DFT results

Formula & Space group & Theory & Remark & Result & experiment \\
\hline
orthorhombic CaCl2 & Pnnm & revPBE & - & V/N 30.5 Å^3/atom & volume 28.09 Å³/atom (diffraction) \\
Rh & - & PBE+D3 & - & c33 450 GPa; c44 206 GPa; c66 206 GPa & C44 184 GPa (fcc, 300 K) \\
monoclinic GaTe & C2/m, #12 & PET-OMat, harmonic, on a structure that the potential relaxed and DFT didn't & without LO-TO splitting & top zone-centre optical mode 268 1/cm & highest zone-centre phonon 284 cm⁻¹ (Raman scattering) \\
B2 RuZr & - & rev-vdW-DF2 & - & formation energy per atom -0.67 eV/atom & formation enthalpy -137 kJ/mol (calorimetry) \\
xenotime YPO4 & - & r²SCAN+D3 & the highest polar mode's & TO phonon wavenumber at the Brillouin zone centre 1064 1/cm & - \\
HgBaS2 & Pmc21, #26 & revPBE & - & formation energy per atom -1.10 eV/atom & - \\
SnSr2S3F2 & Pnma, #62 & r2SCAN & - & formation energy per atom -2.43 eV/atom & - \\
smithsonite (ZnCO3) & R-3c, #167 & vdW-DF3-opt2 & - & c33 153 GPa; c44 43.3 GPa; c66 69.9 GPa & - \\